When Ag_Pd (5-fold site) in orthorhombic Ga4Pd3PtBa2 (C222) (substitution level 1/9) is calculated with hybrid DFT (HSE06), the substitution energy is 1.2 eV.
We ran hybrid DFT (HSE06) on ilmenite-type MnNaCl3 and found that its lattice constant a is 6.628 Å, its lattice constant c is 18.74 Å, its density is 2.575 g/cm³, its mean distance to the nearest neighbour is 2.575 Å and its shortest distance between two atoms is 2.530 Å. Measurements on MnNaCl3 (R-3) find a = 6.591, c = 18.627 Å (diffraction) and a density of 2.62 g/cm³ (ilmenite type, 293 K, immersion in toluene).
We ran DFT (r2SCAN) on tetragonal CoGdSi3 (I4mm) and found that its density of states within about 0.2 eV of the Fermi level is 0.302 states/eV per atom, its spin polarisation near the Fermi level is -0.01 % and its largest spin moment on one atom is 7.047 μB.
We ran optB88-vdW on a (001) slab of tetragonal VTiGe (I4/mmm) (6.9 Å thin film) and found that its density of states within about 0.2 eV of the Fermi level is 0.850 states/eV per atom.
When trigonal FeNaCs2H6 (P-3m1) is calculated with DFT (r2SCAN), the net moment is 0.1 μB/atom.
We ran HISS on a 2D sheet of trigonal NiSe2 (P-3m1) (number of layers: 2) and found that its computed band gap is 0.0 eV.
We ran DFT (PBEsol) on Ti4SnC2Se (P-6m2) and found that its density of states within about 0.4 eV of the Fermi level is 0.416 states/eV per atom.
We ran DFT (r2SCAN) on neutral Pb_Sc in cubic PbPd2Sc (Fm-3m) (32-atom cell, μ_i = μ_i(pure element)) and found that its defect formation energy is 2.4 eV.
When a (110) slab of tetragonal La2Mg3Ba (P4/mmm) (11.3 Å thin film) is calculated with DFT (r2SCAN), the density of states within about 0.2 eV of the Fermi level is 1.069 states/eV per atom.
When rhombohedral AlCr3ZnMnSe8 (R3m) is calculated with DFT (r2SCAN), the volume is 21 Å³/atom.
We ran DFT (r2SCAN) on Se substituting for Hg in Cu2HgSiS4 (Pmn21) (1 in 4) and found that its lattice constant a is 7.643 Å, its lattice constant b is 6.390 Å, its lattice constant c is 6.349 Å, its mean distance from the doped site to its 4 nearest neighbours is 2.506 Å and its change in volume per atom is 0.862 %.
We ran DFT (PBEsol) on Ga_Zn in hexagonal ZnNaP (P6_3/mmc) (substitution level 1/8) (remark: doubtful: the moment doesn't fit the electron count, so bands are partly filled on this k-mesh) and found that its net spin moment of the cell is 0.524 μB and its largest spin moment on one atom is 0.044 μB.
We ran DFT (r2SCAN) on ScHfIr2 (Cmmm) and found that its volume is 17 Å³/atom.
We ran DFT (PBEsol) on hexagonal Ag3Pd2Mg3 (P-62m) and found that its density of states within about 0.4 eV of the Fermi level is 0.320 states/eV per atom.
When chalcopyrite CuGaTe2 (I-42d) is calculated with DSH, the computed widest gap near the Fermi level is 1.671 eV and the computed gap between filled and empty levels is 1.671 eV. In the lab, it shows a band gap of 1.23 eV (chalcopyrite).
We ran HSE06+D3(BJ) on Al_W in tungstenite (WS2) (P6_3/mmc) (x_Al = 12.5%) and found that its computed widest gap near the Fermi level is 0.673 eV and its computed gap between filled and empty levels is 0.000 eV. Experiment gives undoped WS2 (2H, P63/mmc) a band gap of 1.35 eV (bulk).
We ran HLE17 on Rh substituting for Si in orthorhombic SiS2 (Ibam) (25% Rh) and found that its computed widest gap near the Fermi level is 1.334 eV and its computed gap between filled and empty levels is 0.616 eV.
We ran DFT (PBEsol) on a (100) slab of orthorhombic Sr3AsSb (Pmmn) (4.7 Å thin film) and found that its electron affinity is 2.7 eV.
When neutral V_C in hexagonal GaSc4C2Sb (P-6m2) (32-site supercell) is calculated with MS1, the density of states within about 0.4 eV of the Fermi level is 0.398 states/eV per atom.
We ran DFT-LDA on neutral H_i in triclinic SnPbSTe (P-1) (32-atom cell, μ_i = μ_i(pure element)) (remark: doubtful: it includes the strain energy of another functional's geometry) and found that its defect formation energy is 0.4 eV.
We ran hybrid DFT (HSE06) on Sc substituting for Hf in Hf2Si (I4/mcm) (1 in 16) and found that its substitution energy is 0.4 eV.
We ran DFT-LDA on Al2TeSSe (Cc) and found that its hole mass (harmonic mean over directions) is 0.522 m_e.
When a (11-20) slab of trigonal Sn2AgAuCo (P3m1) (8.7 Å thin film) is calculated with DFT (r2SCAN), the net moment is 0.3 μB/atom.
We ran DFT (r2SCAN) on CdZnSi2As4 (I-4) and found that its mean electron mass is 0.10 m_e.